Computed values

Measurements on LaOs4Sb12 (Im-3) find a Debye temperature of 270 K (single crystal, calorimetric, relaxation calorimetry). We ran optB88-vdW on LaOs4Sb12 (Im-3) and found that its longitudinal acoustic velocity (v_L) is 4.26 km s⁻¹, its transverse sound velocity v_t is 2.38 km s⁻¹ and its Debye temperature θ_D is 268 K.
When K4Si23 (Pm-3n) is measured, the Debye temperature is 577 K (type-I clathrate). We ran r2SCAN on type-I clathrate K4Si23 and found that its longitudinal acoustic velocity (v_L) is 8.06 km s⁻¹, its transverse sound velocity v_t is 4.89 km s⁻¹ and its Debye temperature θ_D is 591 K.
Measurements on Ti2GeC (P63/mmc) find a Debye temperature of 728 K (211 MAX phase, from elastic constants). When Ti2GeC MAX phase (P63/mmc, no. 194) is calculated with OFR2, the longitudinal acoustic velocity (v_L) is 7.48 km s⁻¹, the transverse sound velocity v_t is 4.46 km s⁻¹ and the Debye temperature θ_D is 622 K.
Measurements on Tc (P63/mmc) find a longitudinal speed of sound of 6220 m/s (hcp, polycrystal, 298 K), a transverse speed of sound of 3270 m/s, or 3.27 km/s (hcp, polycrystal, 298 K) and a Debye temperature of 411 K (A3). We ran r²SCAN+D3 on hcp Tc (P63/mmc, no. 194) and found that its longitudinal acoustic velocity (v_L) is 6.64 km s⁻¹, its transverse sound velocity v_t is 3.44 km s⁻¹ and its Debye temperature θ_D is 474 K.
In the lab, ZrC (Fm-3m) shows a longitudinal speed of sound of 8.24 km/s (298 K) and a Debye temperature of 587 K (diffraction). We ran RPBE on rock-salt ZrC (Fm-3m) and found that its longitudinal acoustic velocity (v_L) is 8.08 km s⁻¹, its transverse sound velocity v_t is 4.93 km s⁻¹ and its Debye temperature θ_D is 685 K.
When FeCr2S4 (Fd-3m) is measured, the Debye temperature is 250 K (cubic spinel, Moessbauer Debye temperature, Moessbauer spectroscopy). When spinel FeCr2S4 (Fd-3m, no. 227) is calculated with OFR2, the longitudinal acoustic velocity (v_L) is 5.97 km s⁻¹, the transverse sound velocity v_t is 3.16 km s⁻¹ and the Debye temperature θ_D is 408 K.
When CsCl-type TmCd (Pm-3m, no. 221) is calculated with PBEsol, the longitudinal acoustic velocity (v_L) is 3.36 km s⁻¹, the transverse sound velocity v_t is 1.78 km s⁻¹ and the Debye temperature θ_D is 200 K.
Experimentally, RuIn3 (P42/mnm) has a Debye temperature of 258 K (single crystal, calorimetric, specific heat). We ran r²SCAN+D4 on RuIn3 (P42/mnm, no. 136) and found that its longitudinal acoustic velocity (v_L) is 4.53 km s⁻¹, its transverse sound velocity v_t is 2.57 km s⁻¹ and its Debye temperature θ_D is 300 K.